1. SrIrO3 (space group Imma): HSE06 calculated band gap 0.00 eV; vs experiment: SrIrO3 (Pnma): band gap = 0 eV (a metal, no gap)
2. K2TlInO4 (space group P2/m): evGW0@r²SCAN calculated band gap 2.78 eV
3. Y2SiAlC (space group P4/mmm): GGA-PBEsol calculated band gap 0.00 eV
4. Mg3Y4Al (space group P4/mmm): r²SCAN calculated band gap 0.00 eV
5. Mg2Pt (space group C2/c): GGA-PBEsol calculated band gap 0.00 eV
6. CsAuMgTe2 (space group Cmme), +3% biaxial strain in the (010) plane: rSCAN calculated band gap 2.37 eV
7. MnTeF (space group P3m1): HSE06 (remark: not the ground state) calculated band gap 0.00 eV
8. TiTa2W3 (space group P4/mmm): AM05 calculated band gap 0.00 eV
9. strontium zirconium oxide (SrZrO3) (space group C2/m): HSE06 calculated band gap 5.30 eV
10. Sr2Zn3Al (space group Cm): HSE06 calculated band gap 0.00 eV
11. CdZn3S3Se (space group P3m1): DD-RSH-CAM calculated band gap 3.08 eV
12. In3GaAl2N6 (space group P3m1): HSE06 calculated band gap 1.62 eV
13. ordered Mg0.25Zn0.75O (space group Cmmm), -1.2% uniaxial strain along [100]: RS-DDH calculated band gap 3.54 eV; vs experiment: Mg0.25Zn0.75O (alloy, P63mc): band gap = 3.83 eV (film, optical absorption)
14. Ga4AlBN6 (space group R3), +2% uniaxial strain along [0001], other dimensions held: DD-r²SCANH calculated band gap 4.40 eV
15. AuAlSeTe (space group I2_12_12_1): SOGGA calculated band gap 0.21 eV
16. RbCuTe (space group P6_3/mmc), on the lattice of KCuTe: HSE03 calculated band gap 1.67 eV
17. MgScAuCu (space group F-43m): HSE12s calculated band gap 0.00 eV
18. YPd2P2 (space group P4/mmm): LDA calculated band gap 0.00 eV
19. Ga4PN3 (space group P6_3mc): HSE06 calculated band gap 1.94 eV
20. Li3PSe4 (space group I-42m): optPBE-vdW calculated band gap 1.80 eV
21. Ta2Nb4C3N3 (space group P3m1): HSE06 calculated band gap 0.00 eV
22. CdHgSTe (space group Pm): CAM-B3LYP calculated band gap 2.95 eV
23. CsBrF2 (space group Pnnm): mTASK calculated band gap 5.06 eV
24. InGaB2N4 (space group I-42m), +1.6% biaxial strain in the (110) plane, other dimensions held: GGA-PBEsol calculated band gap 1.67 eV
25. alpha-zinc pyrovanadate (space group C2/c): DD-RSH-CAM+SOC calculated band gap 5.79 eV
26. TiCu2Sn (space group I4/mmm): GGA-PBEsol calculated band gap 0.00 eV
27. RuPtO4 (space group Cmmm), +1.2% biaxial strain in the (001) plane: HISS (remark: doubtful: the run may have ended in a false, metastable or unconverged electronic or spin state) calculated band gap 0.56 eV
28. KHg2InSe4 (space group I222): WC calculated band gap 1.19 eV
29. CH2N4 (space group P1): vdW-DF3-opt1 calculated band gap 4.90 eV
30. CsRhF6 (space group R-3): GAM calculated band gap 0.00 eV
31. orthorhombic germanium monosulfide (space group Pnma), +0.8% uniaxial strain along [001]: r²SCAN+rVV10 calculated band gap 1.31 eV; vs experiment: unstrained GeS (orthorhombic layered alpha-GeS, Pnma): band gap = 1.69 eV (0 K, optical absorption)
32. Hf2RuCu (space group Fm-3m): MS-PBEl calculated band gap 0.00 eV